Compound; Space group; Functional; Remark; Result; observed
indium germanate; Fd3̄m, No. 227; perturbation theory (r2SCAN); -; AMSET input high-frequency relative permittivity 4.3; -
Cu₂HgSiSe₃S(110) surface; Cm, No. 8; r2SCAN+rVV10; -; surface formation energy 0.53 J/m^2; -
La₅AuTe₄; I4/m, No. 87; Boltzmann equation in r2SCAN+rVV10; "without scattering by electrons; metallic, and in good metals electrons carry most of the heat; the lattice part leaves out scattering by electrons, so may be too high"; "lattice thermal conductivity anisotropy ratio κ_max/κ_min at 300 K (BTE, r2SCAN) 1.98; lattice thermal conductivity along the least conductive direction at 300 K (BTE, r2SCAN) 7.45 W/(m·K); direction-averaged lattice thermal conductivity κL at 300 K from dispersion-corrected r2SCAN 9.89 W/(m·K)"; -
cubic BTO; Pm3̄m, No. 221; HSE06 with independent particles; -; "HSE06 Abbe number 17.6; electronic contribution to the relative permittivity from HSE06 bands at the independent-particle level 4.99; optical absorption coefficient at 193 nm (HSE06 bands) 82.94 per μm"; BaTiO3 (tetragonal perovskite, P4mm): electronic permittivity = 5.3 (single crystal, ellipsometry)
TaNb₂C₂; R3̄m, No. 166; r²SCAN; -; "elastic shear modulus 148 GPa; Young's modulus E 373 GPa"; -
magnesium hafnate; R3c, No. 161; HSE06; -; enthalpy of formation -3.27 eV atom⁻¹; -
wurtzite-derived zinc titanium nitride; -; r2SCANh; -; calculated energy band gap 3.43 eV; -
Cu₂AlBS₄(110) surface; I4̄, No. 82; r²SCAN; -; surface formation energy 1.13 J/m^2; -